{"compound": "yttrium gallium selenide Y2Ga2Se", "space_group": "R-3m", "method": "DFT-PBEsol", "stiffness matrix element C33 [GPa]": 103.8, "stiffness matrix element C44 [GPa]": 61.34, "ν (Hill average)": 0.220, "polycrystalline longitudinal sound velocity [km/s]": 5.005, "transverse sound velocity vt of the polycrystalline aggregate [km/s]": 2.999, "Debye temperature ΘD from the average sound velocity [K]": 355.6}
{"compound": "ScHfN2", "space_group": "R-3m", "system": "neutral Hf vacancy, 28-atom cell, from the pure elements", "method": "DFT-r2SCAN", "formation enthalpy [eV]": 3.14}
{"compound": "WO3 (tungsten trioxide)", "space_group": "P4/nmm", "experiment": "WO3 (phase not stated): band gap 2.8 eV (orthorhombic)", "method": "HSE06@PBE", "theoretical energy gap [eV]": 2.20}
{"compound": "intermetallic Sc4FeBi(001)", "space_group": "C2/c", "system": "t_film = 10.3 Å", "method": "DFT-HSE06", "remark": "doubtful: it includes the strain energy of another functional's geometry", "γ_surf [J m⁻²]": 1.33}
{"compound": "strontium scandium oxide Sr3Sc4O9", "space_group": "R3", "system": "Pb_Sc center (site 2 of 4), 1-in-8 replacement", "method": "r2SCAN+rVV10", "remark": "doubtful: it includes the strain energy of another functional's geometry", "substitution energy [eV]": 7.69}
{"compound": "In2GaAlP4", "space_group": "P3m1", "system": "neutral Al interstitial, 32-atom cell", "experiment": "undoped Al0.25Ga0.25In0.5P (alloy, F-43m): band gap 2.25 eV (disordered alloy, at direct-indirect crossover composition)", "method": "r2SCAN+D3(BJ)", "theoretical largest gap near EF [eV]": 0.232, "theoretical highest occupied to lowest unoccupied eigenvalue gap [eV]": 0.000}
{"compound": "intermetallic La2Au3ZnGa4", "space_group": "P-4m2", "system": "La_Au^{0} center (4-fold site), supercell of 30 atoms", "method": "r2SCAN+SOC", "mean density of states in a window of roughly ±0.4 eV centred on EF [states/eV per atom]": 0.417}
{"compound": "silver copper gallium selenide AgCuGa2Se4", "space_group": "Amm2", "method": "DFT-r2SCAN", "volume per atom [A^3/atom]": 23.3}
{"compound": "intermetallic Ta3W3Mo(11-20)", "space_group": "R3m", "system": "t_film = 11.3 Å", "method": "DFT-r2SCAN", "mean nearest-neighbour distance [Å]": 2.715, "geometric slab thickness excluding atomic radii [Å]": 9.148, "shortest interatomic contact [Å]": 2.670}
{"compound": "ScCuOS(11-20)", "space_group": "R-3m", "system": "t_film = 7.2 Å", "method": "DFT-HSE06", "mean nearest-neighbour distance [Å]": 2.104, "geometric slab thickness excluding atomic radii [Å]": 6.538, "shortest interatomic contact [Å]": 1.979}
{"compound": "Ca3Ga2O6", "space_group": "I4/mmm", "system": "N substituting for O (2-fold site), 16.7% N", "method": "DFT-PBEsol", "total spin moment per cell [μB]": 1, "highest spin moment of any atom [μB]": 0.600}
{"compound": "RuPtNi2Al2", "space_group": "P4mm", "system": "(110) surface, 7.9 Å film", "method": "DFT-r2SCAN", "γ_surf [J m⁻²]": 1.94}
{"compound": "indium gallium aluminum nitride In3GaAl3N7", "space_group": "Cm", "system": "Ga_Al^{0} center (site 3 of 3), relative to the pure elements, supercell of 42 atoms", "method": "DFT-r2SCAN", "formation enthalpy [eV]": 1.88}
{"compound": "WTiO4", "space_group": "I41md", "method": "HSE12", "theoretical energy gap [eV]": 0.00}
{"compound": "europium iron phosphide EuFe4P12", "space_group": "Im-3", "system": "Cr_Fe center, 1-in-8 replacement", "method": "DFT-PBEsol", "mean density of states in a window of roughly ±0.4 eV centred on EF [states/eV per atom]": 0.627, "spin polarization near the Fermi level [%]": 37.92, "total spin moment per cell [μB]": 15.3, "highest spin moment of any atom [μB]": 6.547}
{"compound": "intermetallic AgZn4(100)", "space_group": "C2/m", "system": "t_film = 11.8 Å", "method": "HSEsol", "WF [eV]": 4.31}
{"compound": "ceria (CeO2)", "system": "(111) face, t_film = 9.3 Å", "experiment": "CeO2 (Fm-3m): ionisation energy 7.7 eV (film, (111) face, photoelectron spectroscopy)", "method": "DFT-r2SCAN", "VBM depth below vacuum [eV]": 6.55}
{"compound": "intermetallic HfTa5W6", "space_group": "C2/m", "system": "V_W^{0} center (14-fold site), relative to the pure elements, supercell of 24 atoms", "method": "DFT-HSE06", "remark": "doubtful: it includes the strain energy of another functional's geometry", "formation enthalpy [eV]": 3.02}
{"compound": "intermetallic CaFeSn3", "space_group": "I4mm", "method": "DFT-r2SCAN", "mean density of states in a window of roughly ±0.2 eV centred on EF [states/eV per atom]": 0.506, "spin polarization near the Fermi level [%]": -33.99, "highest spin moment of any atom [μB]": 1.985}
{"compound": "intermetallic Ni2Cu3Ag3Al2", "space_group": "Pm", "method": "DFT-r2SCAN", "calculated density [g/cc]": 8.271, "mean nearest-neighbour distance [Å]": 2.552, "lattice parameter along the a axis [Å]": 4.606, "b lattice parameter [Å]": 2.770, "c-axis lattice parameter [Å]": 10.80, "cell angle beta (conventional cell) [degrees]": 92.96}
{"compound": "Ba2ScPd4Sb3", "space_group": "C222", "system": "La substituting for Ba, 1 in 6", "method": "r2SCAN+SOC", "mean density of states in a window of roughly ±0.4 eV centred on EF [states/eV per atom]": 0.536}
{"compound": "lanthanum iridium arsenide LaIrAs2", "system": "(11-20) slab, approximately 10 Å thick, indexed in the ordered unit cell, with Pr on the outermost La sites", "method": "DFT-PBEsol", "mean nearest-neighbour distance [Å]": 2.579, "vertical distance between the top and bottom atoms [Å]": 8.382, "distance from a substituted site to the nearest host atom in the film [Å]": 2.914}
{"compound": "intermetallic Pt2CuAl", "space_group": "Pmmm", "system": "Li_Cu center, 1-in-8 replacement", "method": "r2SCAN+rVV10", "substitution energy [eV]": -0.86}
{"compound": "Y4S3O4", "space_group": "Amm2", "system": "N_O center (site 2 of 3), 1-in-12 replacement", "method": "DFT-r2SCAN", "lattice parameter along the a axis [Å]": 8.156, "b lattice parameter [Å]": 3.772, "c-axis lattice parameter [Å]": 12.20, "mean dopant-site bond length (CN = 4) [Å]": 2.257, "atomic volume change ΔΩ/Ω0 [%]": 0.911}